First-principles data

## (001) Bi4ScMg2Ba2 surface (C2/m), 21.6 Å film
r2SCAN+SOC results
work function: 2.45 eV

## PbS (P63/mmc)
r²SCAN results
elastic constant C44: 37.54 GPa
Poisson's ratio (Hill average): 0.291
longitudinal speed of sound in a polycrystal: 3.554 km/s
transverse speed of sound in a polycrystal: 1.931 km/s
elastic Debye temperature: 213.8 K
measured: PbS (Fm-3m): Poisson's ratio 0.276 (isotropic average of measured elastic constants), transverse speed of sound 1900 m/s (300 K, ultrasonic pulse-echo); PbS (NaCl type, Fm-3m): longitudinal speed of sound 3.46 km/s; PbS (cubic NaCl, Fm-3m): Debye temperature 225 K (calorimetric, three-dimensional Debye fit, 50 K to room temperature)

## Sc3SnCN (P-3m1), neutral Sc vacancy (next to 6 N), 36-atom cell
vdW-DF-C09 results
remark: doubtful
density of states within about 0.4 eV of the Fermi level: 0.342 states/eV per atom

## Ga3PtY4 (Cm), neutral Ga interstitial (Ga_i), 32-atom cell
r²SCAN results
density of states within about 0.4 eV of the Fermi level: 0.620 states/eV per atom

## InAgAu2Sb (P3m1)
AM05 results
density of states within about 0.4 eV of the Fermi level: 0.387 states/eV per atom

## (100) rutile-type CrO2 surface, 11.0 Å film
MS2 results
density of states within about 0.2 eV of the Fermi level: 0.239 states/eV per atom
spin polarisation near the Fermi level: 100 %
largest spin moment on one atom: 2.168 μB

## (100) Al5P4Sb surface (I-4), 4.4 Å film
rev-vdW-DF2 results
ionization energy: 5.24 eV

## ZrTi3B2 (Cm)
optB88-vdW results
volume: 14.0 Å³/atom

## V5P3 (P63/mcm), neutral P-on-vanadium antisite (P_V) (8-fold site), 32-atom cell
r²SCAN results
mean outward shift of the defect site's first shell of neighbours: 0.027 Å
largest shift of a host atom: 0.226 Å

## (110) Pd2Nb surface (I4/mmm), 4.7 Å film
HSEsol results
density of states within about 0.2 eV of the Fermi level: 0.647 states/eV per atom

## In3GaSe4, sheet
HSE06 results
remark: doubtful
electron affinity: 4.10 eV

## (001) RhV4 surface (C2/m), 10.5 Å film
rev-vdW-DF2 results
work function: 4.02 eV